LaYO3 [Cm] | r2SCAN meta-GGA | formation energy -3.7 eV/atom
Li6CaHfO6 [R3] | r2SCAN meta-GGA | magnetic moment 0.0 μB/atom
ilmenite-type lithium metaarsenate | r2SCANh | computed band gap 5.8 eV
ordered Cs0.5K0.5Bi2 [No. 187] | r2SCAN meta-GGA | formation energy -0.3 eV/atom
SnSrLi2 [No. 225] | r2SCAN meta-GGA | density 3.97 g/cm³ | energy above competing phases -22 meV/atom | cohesive energy 2.60 eV/atom | states at Fermi level 0.04 per eV per atom
Cu2Li3O4 [No. 12] | r2SCANh | volume 10 Å³/atom [measured: volume = 9.74 Å³/atom (diffraction)]
Os3RuMn [No. 63] | r2SCAN meta-GGA | volume 14 Å³/atom
LiCu2TaSe4 [I-42m] | r2SCAN+rVV10 | exfoliation energy 17.8 meV/Å²
Fe3Sb [No. 221] | r2SCAN meta-GGA | energy above competing phases 99 meV/atom
Os2Tm [No. 194] | DFT (PBE) | formation energy -0.4 eV/atom
zinc blende manganese monoselenide | r2SCAN meta-GGA | density 4.46 g/cm³ | energy above competing phases -204 meV/atom | cohesive energy 3.82 eV/atom [measured: MnSe (Fm-3m): density = 5.55 g/cm³ (288 K), cohesive energy = 680 kJ/mol, or 3.52 eV per atom (heats of formation)]
HgAgAsSe3 [No. 9] | r2SCAN+rVV10 | computed band gap 1.0 eV
BeC4O [No. 156] | DFT (PBE) | computed least direct gap 4.10 eV
C15 Ni2Y, (100)-oriented surface, another cut, no spin | r2SCAN meta-GGA | surface energy 1.8 J/m2
bromine mononitrate [No. 36] | HSE06 hybrid DFT | computed band gap 3.7 eV
Mg3FeO4(OH) [P-3m1] | r2SCAN+rVV10 | density 3.61 g/cm³ | energy above competing phases 60 meV/atom | cohesive energy 5.06 eV/atom
Er2Si2O7 [C2/m] | r2SCAN meta-GGA (remark: 4f levels left out) | computed least direct gap 5.45 eV
FeCuCsF6 [No. 76] | r2SCAN meta-GGA | magnetic moment 0.0 μB/atom
rhombohedral perovskite lanthanum gallium oxide | DFT (PBE) | formation energy -2.6 eV/atom
TaPbF7 [No. 11] | HSE06 hybrid DFT | computed least direct gap 6.96 eV
PbV3O6(PO4) [P21/c] | r2SCAN+U | formation energy -2.3 eV/atom
Cr3CoS6 [No. 146] | r2SCAN meta-GGA | density 4.15 g/cm³ | energy above competing phases 55 meV/atom | cohesive energy 4.16 eV/atom
lithium aluminum disulfide [No. 33] | DD-r2SCANH | computed band gap 6.4 eV
Al3Re2Si [No. 5], no spin | r2SCAN meta-GGA | bulk modulus 211 GPa